formula & space group & case & theory & V/N [Å3/atom] & expt. \\
\hline
CO2 & Pbcn & at 1 GPa & rev-vdW-DF2 & 13 & CO2 (Pa-3) at ambient pressure: volume = 14.82 Å³/atom (150 K, diffraction) \\
LaNbB$_4$ & P6/mmm, No. 191 & - & PET-OMat-S (machine-learned potential) & 11 & - \\